Task: estimate the r2SCAN meta-GGA result for Au6PdGd (space group Fm-3m).
Answer: volume 18 Å³ per atom

Task: estimate the r2SCAN meta-GGA result for Eu2Li4KSb4 (space group Immm).
Answer: formation energy -0.9 eV per atom

Task: estimate the HSE06 hybrid DFT result for Mn6Ca2SrP6 (space group R-3).
Answer: band gap by HSE06 0.79 eV

Task: estimate the r2SCAN meta-GGA result for Al2ThLa (space group P2_1/m).
Answer: largest atomic moment 0.21 μB, magnetisation 0.12 T, size of the spin polarisation at Fermi level 30 % and lead of parallel spins over the best other order 26.5 meV per magnetic atom

Q: What does vdW-DF-cx give for CaSrSeS (space group P4mm)?
A: The calculated band gap is 2.1 eV.

Q: What does r2SCAN meta-GGA give for AlB2-type BeB2?
A: The calculated band gap is 0.0 eV.

Q: What does r²SCAN+rVV10 give for Be13Ca (space group Fm-3c)?
A: The magnetic moment is 0.0 μB per atom.

Task: estimate the r²SCAN+U result for VMnO3F (space group Cc).
Answer: density 4.30 g/cm³ and energy above competing phases 53 meV/atom

Task: estimate the r2SCAN meta-GGA result for TaPb3Se2 (space group P-6m2) (spin-unpolarized).
Answer: formation energy -0.5 eV per atom

Task: estimate the r2SCAN meta-GGA result for PtCeSi (space group Imm2).
Answer: density 10.05 g/cm³, energy above competing phases 35 meV/atom, cohesive energy 5.94 eV/atom and states at Fermi level 1.00 per eV per atom

Q: What does r2SCAN meta-GGA give for LiNbO3-type ZnPbO3 (remark: the crystal is unstable)?
A: The energy to give off O2 is 0.34 eV per molecule.

Task: estimate the DFT (PBE) result for PtGd (space group Fm-3m).
Answer: calculated band gap 0.0 eV

Task: estimate the DFT (PBE) result for FeMn2F6 (space group P-31m).
Answer: magnetic moment 0.7 μB per atom

Q: What does DFT (PBE) give for MoLi2O4 (space group Fddd)?
A: The volume is 16 Å³ per atom.
Measurements on MoLi2O4 (R-3) find a volume of 13.49 Å³/atom (150 K, diffraction).

Q: What does r2SCAN meta-GGA give for Ni2CoLi5Si4 (space group P-3m1)?
A: The volume is 11 Å³ per atom.

Q: What does r2SCAN meta-GGA give for spinel Mg2GeO4?
A: The formation energy is -2.6 eV per atom.

Task: estimate the r2SCAN meta-GGA result for RbAuO2 (space group Cmcm).
Answer: electronic permittivity by r2SCAN 3.35

Task: estimate the the Bethe-Salpeter equation (on r²SCAN's bands) result for PbLiBr3 (space group R3c) (gap: HSE06).
Answer: binding energy of the lowest singlet exciton by the Bethe-Salpeter equation 0.663 eV, height of the first bright exciton above the lowest singlet 0.000 meV, separation of the lowest singlet from the first that isn't dark 0.000 meV, total oscillator strength of the first bright exciton 3.65 per nm³, best-polarised oscillator strength of the first bright exciton 11.0 per nm³ and height of the lowest singlet exciton above the lowest triplet 318.8 meV

Task: estimate the r2SCAN meta-GGA result for AuLu3C (space group Pm-3m).
Answer: largest atomic moment 0.14 μB, magnetisation 0.13 T, size of the spin polarisation at Fermi level 29 % and lead of parallel spins over the best other order 50.2 meV per magnetic atom

Task: estimate the r2SCAN meta-GGA result for Rb3Mo2Cl9 (space group R3m).
Answer: density 3.30 g/cm³ and cohesive energy 3.52 eV/atom

Task: estimate the DFT (PBE) result for CrPS3 (space group P6_3).
Answer: density 3.04 g/cm³, energy above competing phases 124 meV/atom and cohesive energy 3.71 eV/atom

Q: What does DFT (PBE) give for Pd5Pt4Pb (space group Cmmm)?
A: The magnetic moment is 0.0 μB per atom.

Task: estimate the DFT (PBE) result for NbK3Se4 (space group I-43m).
Answer: calculated band gap 1.7 eV

Q: What does r2SCAN meta-GGA give for V2PbBaO6 (space group I4mm)?
A: The bulk modulus is 64 GPa.

Task: estimate the r2SCAN meta-GGA result for TaPaRb2Se6 (space group P-6m2).
Answer: volume 32 Å³ per atom

Task: estimate the r2SCAN meta-GGA result for RuMnSr2O6 (space group I4/mmm).
Answer: volume 12 Å³ per atom

Q: What does r2SCAN meta-GGA give for Ra2MgUO6 (space group R-3m)?
A: The formation energy is -3.2 eV per atom.

Task: estimate the r2SCAN meta-GGA result for NbZrAs (space group P4/nmm).
Answer: magnetic moment 0.0 μB per atom

Task: estimate the r2SCAN meta-GGA result for TaOsBe (space group P-62m).
Answer: density 14.91 g/cm³, cohesive energy 6.80 eV/atom and states at Fermi level 0.969 per eV per atom

Task: estimate the r2SCAN meta-GGA result for Fe4HfSc (space group F-43m).
Answer: largest atomic moment 2.48 μB, magnetisation 0.94 T and size of the spin polarisation at Fermi level 1 %

Q: What does r2SCAN meta-GGA give for CoLuGd2S6 (space group P2_1/c)?
A: The volume is 20 Å³ per atom.

Q: What does r²SCAN+U give for Au3Fe2Na5O10 (space group C2/m)?
A: The density is 6.14 g/cm³ and the energy above competing phases is 79 meV/atom.